Benchmark for NdGeBO5 (P21/c)

Volume. Calculations give 11.9 Å³/atom with r²SCAN. Experiment gives 11.85 Å³/atom (diffraction).